DFT results

At the DFT (PBEsol) level, InNaF4 (No. 166) shows a cell volume per atom of 13 A^3/atom. According to DFT (PBEsol), CuSnCdO3 (No. 25) has a cell volume per atom of 17 A^3/atom. According to PET-OMat-S (machine-learned potential), AlV (No. 187) (+3% biaxial strain in the (0001) plane) has a cell volume per atom of 15 A^3/atom. At the PET-MAD-S 1.6 (machine-learned potential) level, Si4GeC3 (P-43m) shows a cell volume per atom of 13 A^3/atom. According to PET-OMat-S (machine-learned potential), GaB4P5 (No. 8) (+1.2% biaxial strain in the (001) plane) has a cell volume per atom of 14 A^3/atom. According to DFT (PBEsol), ordered TiTaSi1.5Ge0.5 (No. 25) (+3.6% biaxial strain in the (001) plane) has a cell volume per atom of 16 A^3/atom. According to MACE-MPA-0 (machine-learned potential), SrAl2Si2 (P-3m1) (at 1 GPa) has a cell volume per atom of 22 A^3/atom. According to DFT (PBE), NiCoRuSi6 (No. 156) has a cell volume per atom of 14 A^3/atom. At the DFT (PBE) level, ordered Ge0.25Si0.75O2 (No. 10) (+2% biaxial strain in the (001) plane) shows a cell volume per atom of 9 A^3/atom. At the PET-MAD-S 1.6 (machine-learned potential) level, BaSrTa2O6 (Amm2) (+1.6% uniaxial strain along [100]) shows a cell volume per atom of 13 A^3/atom. According to DFT (PBEsol), Sr2OF2 (No. 65) has a cell volume per atom of 17 A^3/atom. According to DFT (PBEsol), ideal β-cristobalite germania (No. 227) (-2% biaxial strain in the (110) plane) has a cell volume per atom of 21 A^3/atom. In experiments on unstrained GeO2 (P42/mnm), the volume is 9.20 Å³/atom (diffraction). At the DFT (r2SCAN) level, Mg2AsBr (No. 160) shows a cell volume per atom of 29 A^3/atom. At the SevenNet-l3i5 (machine-learned potential) level, CrBa3N3 (No. 176) (at 5 GPa) shows a cell volume per atom of 21 A^3/atom. According to DFT (PBEsol), ilmenite-type LiNbO3 (R-3) has a cell volume per atom of 11 A^3/atom. Experiment gives it a volume of 11.26 Å³/atom (diffraction). According to PET-OMat-S (machine-learned potential), nickel monoaluminide (NiAl) (No. 38) (started as Amm2) has a cell volume per atom of 12 A^3/atom. When NiAl (Pm-3m) is measured, the volume is 11.96 Å³/atom (diffraction).